Lattice constant a, by material and method

Ba2TbSbO6 (Fm-3m): calculated: PBEsol 8.426 Å | lab: 8.452 Å (diffraction)
CdCl2-type CoCl2 (R-3m): calculated: LDA 3.354 Å; HSE06 3.583 Å; PBE 3.551 Å | lab: 3.553 Å (CdCl2 type)
YCrO4 (I41/amd): calculated: r2SCAN 7.128 Å; LDA 7.011 Å; HSE06 7.112 Å | lab: 7.089 Å (zircon, 300 K, powder XRD); 7.112 Å (diffraction)
tetragonal spinel LiZnNbO4 (P4322): calculated: LDA 5.986 Å; PBE0 6.076 Å; HSE06 6.078 Å | lab: 6.082 Å (spinel); 6.082 Å (293 K, diffraction); 6.098 Å (tetragonally distorted spinel)
stannite Cu2CdSnSe4 (I-42m): calculated: PBE 5.916 Å; LDA 5.736 Å; PBEsol 5.806 Å | lab: 5.829 Å (stannite, ceramic, 300 K, powder XRD)
SmRuSi (P4/nmm): calculated: PBEsol 4.204 Å; PBE 4.256 Å | lab: 4.183 Å (diffraction)
TbAs (Fm-3m): calculated: PBEsol 5.759 Å | lab: 5.824 Å (NaCl type)
half-Heusler LiInSn: calculated: PBEsol 6.681 Å; PBE 6.778 Å | lab: 6.676 Å (powder, diffraction)
BaZn (Pm-3m): calculated: PBEsol 3.989 Å; r2SCAN 4.08 Å; PBE 4.105 Å | lab: 4.09 Å (CsCl type)
CaMg2As2 (P-3m1): calculated: PBEsol 4.338 Å; r2SCAN 4.345 Å; PBE 4.378 Å | lab: 4.34 Å (CaAl2Si2 type, trigonal, literature diffraction)
zircon-type YbVO4: calculated: r2SCAN 7.039 Å; PBE0 7.052 Å; PBE 7.144 Å | lab: 7.043 Å (zircon)
SmC3O6H3 (R3m): calculated: PBEsol 10.53 Å | lab: 10.503 Å (293 K, diffraction)
Na2BaMnP2O8 (P-3m1): calculated: HSE06 5.416 Å | lab: 5.376 Å (trigonal, triangular Mn layers, single crystal X-ray diffraction)
double perovskite NaBa2O6I: calculated: HSE06 8.348 Å; PBEsol 8.306 Å | lab: 8.338 Å (293 K, powder X-ray diffraction); 8.334 Å (time-of-flight neutron powder diffraction)
URe2 (P63/mmc): calculated: r2SCAN 5.514 Å; PBEsol 5.473 Å | lab: 5.433 Å (diffraction); 5.405 Å (C14, high-temperature form, above 180 C)
Sc6ReO12 (R-3): calculated: HSE06 9.241 Å | lab: 9.248 Å (single crystal, single-crystal X-ray diffraction)